DFT (r2SCAN) run on orthorhombic Na9Ga4 (Cmcm), (001) biaxial strain, ε = +2% (remark: doubtful) finished: density of states within about 0.4 eV of the Fermi level = 0.363 states/eV per atom
DFT (PBEsol) run on rhombohedral In5P3As2 (R3m), (0001) biaxial strain, ε = +1.2% finished: lattice constant a = 4.267 Å, lattice constant c = 51.27 Å, density = 5.033 g/cm³, mean distance to the nearest neighbour = 2.573 Å, shortest distance from P to its first shell of neighbours = 2.550 Å, longest distance from P to its first shell of neighbours = 2.587 Å
GFN1-xTB (tight binding) run on hexagonal diamond Sn (P6_3/mmc) finished: elastic constant C44 = 17.53 GPa, Poisson's ratio (Hill average) = 0.340, Vickers hardness (empirical estimate) = 3.135 GPa, longitudinal speed of sound in a polycrystal = 3.870 km/s, transverse speed of sound in a polycrystal = 1.907 km/s, elastic Debye temperature = 195.8 K [observed: Sn (I41/amd): Poisson's ratio 0.33 (293 K, annealed), longitudinal speed of sound 3300 m/s, or 3.3 km/s (293 K), transverse speed of sound 1.67 km/s (293 K, isotropic solid); Sn (body-centred tetragonal, I41/amd): Vickers hardness 5.2 kgf/mm²; Sn (metallic, I41/amd): Debye temperature 200 K]
DFT (r2SCAN) run on rhombohedral Ga3AlO6 (R3), (0001) biaxial strain, ε = +1.6% finished: lattice constant a = 5.009 Å, lattice constant c = 13.18 Å, density = 5.774 g/cm³, mean distance to the nearest neighbour = 1.920 Å, shortest distance from Ga to its first shell of neighbours = 1.933 Å, longest distance from Ga to its first shell of neighbours = 2.104 Å
PBE+D3(BJ) run on CdTeMoO6 (P-421m), +2.4% biaxial strain in the (001) plane finished: volume = 14.6 Å³/atom [observed: unstrained CdTeMoO6 (P-421m): volume 14.07 Å³/atom (293 K, diffraction)]
DFT (PBE) run on CaC2-type BaO2, (110) biaxial strain, ε = -2% finished: static dielectric constant = 17.6 [observed: unstrained BaO2 (C11, I4/mmm): static permittivity 10.7 (at 2 MHz)]
DFT (PBEsol) run on ZrSeTe (R3m) finished: mean Fermi velocity = 2.403 10⁵ m/s
r²SCAN+rVV10 run on monoclinic Nb2S5 (C2/m) finished: density of states at the Fermi level = 0.012 states/eV per atom